DFT results

- trigonal InAl<sub>3</sub>B<sub>2</sub>N<sub>6</sub> [P3m1], at 10 GPa: HSE06@PBE calculated electronic band gap 2.26 eV
- Rb5RhTeO2 [P4/mmm], on the lattice of Rb5RhSeO2: GGA-PBEsol second-order elastic constant C<sub>44</sub> 8.07 GPa, largest local spin magnetic moment μ<sub>spin</sub> 1.282 Bohr magnetons, isotropic Poisson ratio (VRH) 0.313, speed of sound (longitudinal, polycrystalline) 3.209 km s⁻¹, transverse elastic wave velocity in the polycrystal 1.675 km s⁻¹, elastic-constant Debye temperature T<sub>D</sub> 176.6 K
- orthorhombic Ti<sub>3</sub>SiB [Cmcm]: r²SCAN near-Fermi-level density of states (DOS, window half-width ≈ 0.2 eV) 0.644 states/eV per atom
- cubic YRu [Pm-3m], -0.75% uniaxial strain along [111]: WC near-Fermi-level density of states (DOS, window half-width ≈ 0.2 eV) 0.884 states/eV per atom, average Fermi velocity 5.469 10⁵ m/s, strain energy 0.357 meV atom⁻¹, uniaxial stress (tension positive) -0.889 GPa
- Cs2NbCl4I2 [I4/mmm]: r²SCAN near-Fermi-level density of states (DOS, window half-width ≈ 0.2 eV) 1.104 states/eV per atom
- tetragonal Cd<sub>5</sub>CrNi<sub>2</sub>O<sub>8</sub> [P4/mmm], on the lattice of Mg5CrNi2O8: r²SCAN near-Fermi-level density of states (DOS, window half-width ≈ 0.4 eV) 0.157 states/eV per atom, spin polarisation near the Fermi level -55.90 %, largest local spin magnetic moment μ<sub>spin</sub> 3.001 Bohr magnetons
- tetragonal V<sub>2</sub>NbCo<sub>3</sub> [P4/mmm]: HSE (remark: doubtful: it relaxed to a cell whose proportions differ from the given one's by over 8%) incompressibility 177 GPa
- Ga6Al2Se5S3 [P3m1], at 1 GPa: HSE06+D3 lattice constant a 3.666 Å, cell parameter along the c axis 31.58 Å, calculated density 4.352 g/cc, average nearest-neighbor distance ⟨d<sub>NN</sub>⟩ 2.395 Å, min. Al–1NN distance 2.328 Å, distance from aluminum to the furthest atom in its first coordination sphere 2.494 Å
- Hf2RuIr [Fm-3m]: TASK near-Fermi-level density of states (DOS, window half-width ≈ 0.2 eV) 0.820 states/eV per atom, average Fermi velocity 4.348 10⁵ m/s
- trigonal Mo<sub>2</sub>SnS<sub>6</sub> [P-3m1]: rev-vdW-DF2 ΔE<sub>f</sub> -0.59 eV atom⁻¹
- CoAl2Ge2 [C2/m]: GGA-PBEsol atomic volume 15.5 Å3/atom
- ScPd5Al4 [P4/mmm]: vdW-DF3-opt2 ΔE<sub>f</sub> -0.88 eV atom⁻¹
- cubic RuPtP [F-43m], +0.5% biaxial strain in the (110) plane: LAK near-Fermi-level density of states (DOS, window half-width ≈ 0.2 eV) 0.323 states/eV per atom, average Fermi velocity 8.999 10⁵ m/s
- trigonal In<sub>6</sub>TeSe<sub>2</sub>S<sub>3</sub> [P3m1]: MACE-MPA-0+D3(BJ) (machine-learned potential) G<sub>VRH</sub> 13.45 GPa, Young's modulus (Voigt–Reuss–Hill average) 34.33 GPa, second-order elastic constant C<sub>11</sub> 66.19 GPa, second-order elastic constant C<sub>12</sub> 24.87 GPa, second-order elastic constant C<sub>13</sub> 8.91 GPa, second-order elastic constant C<sub>33</sub> 32.77 GPa
- ZrSe [P63/mmc]: r²SCAN second-order elastic constant C<sub>13</sub> 88.11 GPa, second-order elastic constant C<sub>33</sub> 249.3 GPa, second-order elastic constant C<sub>44</sub> 134.0 GPa, isotropic Poisson ratio (VRH) 0.255, speed of sound (longitudinal, polycrystalline) 5.596 km s⁻¹, transverse elastic wave velocity in the polycrystal 3.209 km s⁻¹
- MnAl [P4/mmm]: PBEsol+SOC near-Fermi-level density of states (DOS, window half-width ≈ 0.2 eV) 0.542 states/eV per atom, largest local spin magnetic moment μ<sub>spin</sub> 2.266 Bohr magnetons, maximum absolute site-resolved orbital moment m<sub>orb</sub> 0.029 Bohr magnetons [experiment: MnAl (τ, P4/mmm): ordered moment 1.94 μB (for Mn)]
- Sr2ZnPSb [Cmc21], at 4 GPa: r²SCAN strong-absorption onset (α = 10 μm⁻¹) 1.967 eV, R at 589 nm 35.65 %, RI at 589 nm 3.863, 589 nm extinction coefficient 0.603, RI at 193 nm 1.331, 193 nm extinction coefficient 1.798
- monoclinic Ta<sub>2</sub>Mo<sub>9</sub> [C2/m], +2.25% shear strain between [001] and [010]: r²SCAN average nearest-neighbor distance ⟨d<sub>NN</sub>⟩ 2.706 Å, min. Ta–1NN distance 2.751 Å, distance from tantalum to the furthest atom in its first coordination sphere 2.808 Å
- cubic TiMnCoGa [F-43m], -0.8% biaxial strain in the (001) plane: MACE-MPA-0 (machine-learned potential) strain energy 0.981 meV atom⁻¹, average in-plane normal stress (+ tensile, − compressive) -1.533 GPa
- Ca3SiO [Imma], -1% uniaxial strain along [100]: GGA-PBEsol atomic volume 20.2 Å3/atom [experiment: unstrained Ca3SiO (Pnma): volume 20.98 Å³/atom (diffraction)]
- cubic CoAg<sub>7</sub> [Fm-3m]: MS1 (remark: not the ground state) near-Fermi-level density of states (DOS, window half-width ≈ 0.2 eV) 1.144 states/eV per atom, spin polarisation near the Fermi level -75.10 %, largest local spin magnetic moment μ<sub>spin</sub> 1.989 Bohr magnetons
- La4Cu4O4SSe3 [P4mm]: HSE calculated minimum direct band gap 2.800 eV, directional harmonic mean hole mass ⟨1/m<sub>h</sub>*⟩⁻¹ 0.641 m_0
- tetragonal TaMnCu<sub>6</sub> [P4/mmm]: HSE near-Fermi-level density of states (DOS, window half-width ≈ 0.2 eV) 0.316 states/eV per atom, spin polarisation near the Fermi level 20.36 %, largest local spin magnetic moment μ<sub>spin</sub> 4.097 Bohr magnetons
- cubic Sr<sub>6</sub>TaO<sub>8</sub> [Fm-3m]: SevenNet-l3i5 (machine-learned potential) G<sub>VRH</sub> 38.72 GPa, Young's modulus (Voigt–Reuss–Hill average) 98.71 GPa, second-order elastic constant C<sub>11</sub> 119.8 GPa, second-order elastic constant C<sub>12</sub> 49.61 GPa, second-order elastic constant C<sub>44</sub> 41.33 GPa, isotropic Poisson ratio (VRH) 0.275